Computed values

crystal	space group	case	method	remark	result	experiment
CoPb	C2/m, No. 12	-	r2SCAN meta-GGA	-	density of electronic states g(E) within roughly 0.2 eV on either side of the Fermi level 0.722 states/eV per atom	-
Co$_4$InSn$_2$Sb	I4/mmm, No. 139	using the Ag$_4$InSn$_2$Sb cell parameters	GAM	-	density of electronic states g(E) within roughly 0.2 eV on either side of the Fermi level 2.504 states/eV per atom; electron spin polarization in an energy window around E$_F$ -77.53 %; maximum site-projected spin moment 1.900 Bohr magnetons	-
LaFeO$_3$	R$\bar{3}$c, No. 167	-	GAM	-	density of electronic states g(E) within roughly 0.2 eV on either side of the Fermi level 0.241 states/eV per atom; electron spin polarization in an energy window around E$_F$ -19.21 %; maximum site-projected spin moment 3.998 Bohr magnetons	LaFeO3 (orthorhombic perovskite, Pnma): ordered moment 3.9 μB (for Fe)
BaCaBi	P4/nmm, No. 129	using the BaCaSb cell parameters	GGA-PBEsol	-	density of electronic states g(E) within roughly 0.2 eV on either side of the Fermi level 1.664 states/eV per atom; single-crystal elastic constant C11 47.82 GPa; single-crystal elastic constant C12 26.12 GPa; single-crystal elastic constant C13 23.79 GPa; single-crystal elastic constant C33 64.29 GPa; single-crystal elastic constant C44 -3.51 GPa	-
1T-MnTe$_2$	-	-	r2SCAN-L	-	density of electronic states g(E) within roughly 0.2 eV on either side of the Fermi level 0.425 states/eV per atom; avg. Fermi velocity v$_F$ 5.423 10⁵ m/s; electron spin polarization in an energy window around E$_F$ 62.21 %; maximum site-projected spin moment 3.331 Bohr magnetons	MnTe2 (cubic, Pa-3): ordered moment 5 μB (for Mn, 4.2 K)
Pt$_2$Ni$_3$Pb$_4$	P3m1, No. 156	3 GPa	DFT-LDA	-	density of electronic states g(E) within roughly 0.2 eV on either side of the Fermi level 0.525 states/eV per atom	-
L12 TiRh$_3$	-	+3.6% biaxial strain parallel to (110)	SCAN	doubtful: the k-mesh, or the interpolation on it, may be too coarse	density of electronic states g(E) within roughly 0.2 eV on either side of the Fermi level 0.943 states/eV per atom	-
MnCo$_2$Ge	Fm$\bar{3}$m, No. 225	-2% biaxial strain parallel to (111)	GGA-PBEsol	-	density of electronic states g(E) within roughly 0.2 eV on either side of the Fermi level 0.309 states/eV per atom; avg. Fermi velocity v$_F$ 5.134 10⁵ m/s; electron spin polarization in an energy window around E$_F$ 96.80 %; maximum site-projected spin moment 2.946 Bohr magnetons; strain energy per atom 13.76 meV atom⁻¹; average of the two in-plane principal stresses (tension taken as positive) -10.08 GPa	unstrained MnCo2Ge (Fm-3m): ordered moment 3.25 μB (for Mn, XMCD)
2H-NbSe$_2$	-	-1% strain applied along the [11$\bar{2}$0] axis	HISS	-	density of electronic states g(E) within roughly 0.2 eV on either side of the Fermi level 0.736 states/eV per atom	-
Sc5PSe4	I4/m	-1.6% uniaxial strain along [100]	r2SCAN meta-GGA	-	density of electronic states g(E) within roughly 0.2 eV on either side of the Fermi level 0.468 states/eV per atom; strain energy per atom 2.439 meV atom⁻¹; axial stress under uniaxial loading (tensile positive) -2.364 GPa	-
IrCo$_5$Ni$_4$	P3m1, No. 156	-	r2SCAN meta-GGA	-	density of electronic states g(E) within roughly 0.2 eV on either side of the Fermi level 0.834 states/eV per atom; electron spin polarization in an energy window around E$_F$ -58.10 %; maximum site-projected spin moment 1.970 Bohr magnetons	-
Mn$_2$IrNi$_3$Ga$_2$	P$\bar{4}$m2, No. 115	-	BEEF-vdW	-	density of electronic states g(E) within roughly 0.2 eV on either side of the Fermi level 0.498 states/eV per atom; electron spin polarization in an energy window around E$_F$ -9.51 %; maximum site-projected spin moment 3.442 Bohr magnetons	-
LaPt2Si2	I4/mmm	-	DFT-LDA	-	density of electronic states g(E) within roughly 0.2 eV on either side of the Fermi level 0.625 states/eV per atom	-
NbSi$_2$O$_6$	P$\bar{3}$1m, No. 162	+0.75% strain applied along the [0001] axis	r2SCAN meta-GGA	-	density of electronic states g(E) within roughly 0.2 eV on either side of the Fermi level 0.646 states/eV per atom; strain energy per atom 0.517 meV atom⁻¹; axial stress under uniaxial loading (tensile positive) 2.478 GPa	-
La3Cu2Zn4	C2/m	-	HSE12	-	density of electronic states g(E) within roughly 0.2 eV on either side of the Fermi level 0.609 states/eV per atom	-
Al$_5$MoRh$_4$	P4/mmm, No. 123	-	LDA (VWN)	-	density of electronic states g(E) within roughly 0.2 eV on either side of the Fermi level 0.535 states/eV per atom; maximum site-projected spin moment 0.008 Bohr magnetons	-
NbSiSe	P4/nmm, No. 129	-	r2SCAN meta-GGA	-	density of electronic states g(E) within roughly 0.2 eV on either side of the Fermi level 0.391 states/eV per atom	-
Y$_2$BiO$_2$	I4/mmm, No. 139	2.5 GPa	HLE17	-	density of electronic states g(E) within roughly 0.2 eV on either side of the Fermi level 0.130 states/eV per atom	-
cubic perovskite BaPbO$_3$	-	-	PBEsol+U	-	density of electronic states g(E) within roughly 0.2 eV on either side of the Fermi level 0.375 states/eV per atom	-
UPt$_2$P$_2$	P4/nmm, No. 129	-	r2SCAN meta-GGA	-	density of electronic states g(E) within roughly 0.2 eV on either side of the Fermi level 0.924 states/eV per atom; electron spin polarization in an energy window around E$_F$ 69.72 %; maximum site-projected spin moment 2.425 Bohr magnetons	-
Pr$_2$HfN$_2$S$_2$	I4/mmm, No. 139	-	TASK	-	density of electronic states g(E) within roughly 0.2 eV on either side of the Fermi level 1.661 states/eV per atom; electron spin polarization in an energy window around E$_F$ 100 %; maximum site-projected spin moment 1.901 Bohr magnetons	-
LaRuAl	C2/m	-	r2SCAN meta-GGA	-	density of electronic states g(E) within roughly 0.2 eV on either side of the Fermi level 0.585 states/eV per atom; isotropic shear modulus μ (Hill approximation) 33.09 GPa; Hill Young's modulus E$_H$ 86.30 GPa; Voigt-Reuss-Hill Poisson ratio ν$_{VRH}$ 0.304; polycrystalline P-wave velocity 4.199 km/s; polycrystalline transverse sound velocity 2.228 km/s	-
Y$_3$CoAl$_3$Si$_2$	P$\bar{6}$2m, No. 189	under +3% shear between [0001] and [1$\bar{1}$00]	r2SCAN+rVV10	-	density of electronic states g(E) within roughly 0.2 eV on either side of the Fermi level 0.263 states/eV per atom; strain energy per atom 5.680 meV atom⁻¹; shear stress 3.251 GPa	-
Ni$_4$InSn$_2$Sb	I4/mmm, No. 139	-	HSE06 hybrid DFT	doubtful: the k-mesh, or the interpolation on it, may be too coarse	density of electronic states g(E) within roughly 0.2 eV on either side of the Fermi level 0.530 states/eV per atom	-
CeRu2Si2	I4/mmm	-	PBEsol+U+SOC	-	density of electronic states g(E) within roughly 0.2 eV on either side of the Fermi level 1.294 states/eV per atom; maximum site-projected spin moment 0.252 Bohr magnetons; largest single-atom μ$_{orb}$ (magnitude) 0.236 Bohr magnetons	-
Mg$_4$Sn$_3$	Immm, No. 71	1 GPa	r2SCAN meta-GGA	-	density of electronic states g(E) within roughly 0.2 eV on either side of the Fermi level 0.366 states/eV per atom	-
MoP2	Cmc21	at 12 GPa	r2SCAN meta-GGA	-	density of electronic states g(E) within roughly 0.2 eV on either side of the Fermi level 0.148 states/eV per atom	-
NbW$_2$Mo$_4$	C2/m, No. 12	16 GPa	r2SCAN meta-GGA	-	density of electronic states g(E) within roughly 0.2 eV on either side of the Fermi level 0.444 states/eV per atom	-
TaPt$_2$Al$_5$	I4/mmm, No. 139	using the TaNi$_2$Al$_5$ cell parameters	r2SCAN meta-GGA	-	density of electronic states g(E) within roughly 0.2 eV on either side of the Fermi level 0.369 states/eV per atom; isotropic shear modulus μ (Hill approximation) 99.95 GPa; Hill Young's modulus E$_H$ 263.7 GPa; single-crystal elastic constant C11 347.7 GPa; single-crystal elastic constant C12 150.3 GPa; single-crystal elastic constant C13 216.5 GPa	-
MoCo$_3$	I4/mmm, No. 139	-	r2SCAN meta-GGA	-	density of electronic states g(E) within roughly 0.2 eV on either side of the Fermi level 0.713 states/eV per atom; avg. Fermi velocity v$_F$ 3.229 10⁵ m/s; electron spin polarization in an energy window around E$_F$ -29.63 %; maximum site-projected spin moment 1.490 Bohr magnetons	-
Fe$_6$GaIn	P4/mmm, No. 123	using the Fe$_6$GaAl cell parameters	GGA-PBEsol	-	density of electronic states g(E) within roughly 0.2 eV on either side of the Fermi level 0.564 states/eV per atom; electron spin polarization in an energy window around E$_F$ -0.82 %; isotropic shear modulus μ (Hill approximation) 80.46 GPa; Hill Young's modulus E$_H$ 216.6 GPa; single-crystal elastic constant C11 273.5 GPa; single-crystal elastic constant C12 220.8 GPa	-
tetragonal CsO$_2$	-	+1.2% biaxial strain parallel to (001)	optB88-vdW	doubtful: the average over energy may be far from the value at the Fermi level itself, and can even change the other way	density of electronic states g(E) within roughly 0.2 eV on either side of the Fermi level 2.310 states/eV per atom	-